* Na2Pb2S3 (C2/c): r2SCAN+rVV10 E_f -0.91 eV atom⁻¹
* orthorhombic zinc tin nitride (Pna2_1): r²SCAN E_f -0.08 eV atom⁻¹
* Cs3Co2O5 (P2_1/m): r2SCAN+U E_f -1.38 eV atom⁻¹
* Mg7Zn (Im-3m): r²SCAN E_f 0.04 eV atom⁻¹
* ZnBe2CrN4 (Pmn21): r2SCAN+rVV10 E_f -0.69 eV atom⁻¹
* LiLaSnP2 (Pnma): r²SCAN E_f -0.95 eV atom⁻¹
* LiCaN (P4/nmm): r²SCAN E_f -0.70 eV atom⁻¹ [experimental value: LiCaN (Pnma): formation enthalpy = -217 kJ/mol (powder, high-temperature oxide melt drop solution calorimetry)]
* Ti2Cu5In (R-3m): r²SCAN E_f -0.11 eV atom⁻¹
* LiFeCrOsO6 (R3): r²SCAN E_f -1.72 eV atom⁻¹
* Sn2OTe (P21/m): r2SCAN+rVV10 E_f -0.74 eV atom⁻¹
* Li2SrAs2 (I4/mmm): r2SCAN+rVV10 E_f -1.00 eV atom⁻¹
* RbMn2Cl5 (P6/mmm): r2SCAN+U E_f -1.54 eV atom⁻¹